DFT results

crystal & symmetry & system & functional & remark & compression modulus [GPa] & measured \\
\hline
cubic caesium tin bromide & - & - & PBEsol+D3(BJ) & doubtful: differences from other cells or methods may come from unequal k-meshes, smearings or other settings & 23 & - \\
rock-salt GeSe & Fm-3m & - & DFT (PBE) & - & 58 & GeSe (Pnma): bulk modulus 37.9 GPa \\
tetragonal intermetallic CoCu$_2$ & I4/mmm, #139 & - & PET-OMat-S (machine-learned potential) & - & 160 & - \\
trigonal GaAl$_2$As$_3$ (gallium aluminum arsenide) & P3m1, #156 & - & PET-MAD-S 1.6 (machine-learned potential) & - & 67 & - \\
tetragonal LuSi$_2$NbO$_8$ & I-4m2, #119 & - & DFT (PBEsol) & - & 219 & - \\
cubic intermetallic LiMg$_2$Ag & Fm-3m, #225 & - & r2SCAN+D3(BJ) & - & 52 & - \\
orthorhombic CuAlSiSe$_4$ & Aem2, #39 & - & PET-OMAD-S (machine-learned potential) & - & 43 & - \\
In4TeSe2S & P3m1 & - & SevenNet-l3i5+D3(BJ) (machine-learned potential) & - & 29 & - \\
NaSmS2 & P4/mmm & - & PET-OMat-S (machine-learned potential) & - & 60 & - \\
orthorhombic magnesium metasilicate (MgSiO$_3$) & Imm2, #44 & Imm2 before geometry optimization & SevenNet-0 (machine-learned potential) & - & 160 & MgSiO3 (perovskite, Pnma): bulk modulus 264 GPa (single crystal, Brillouin scattering) \\
rhombohedral Cd$_4$ZnO$_5$ (cadmium zinc oxide) & R-3m, #166 & - & SevenNet-0 (machine-learned potential) & - & 142 & - \\
monoclinic Cu$_3$In$_2$GaO$_6$ (copper indium gallium oxide) & C2/m, #12 & - & MACE-MPA-0 (machine-learned potential) & - & 122 & - \\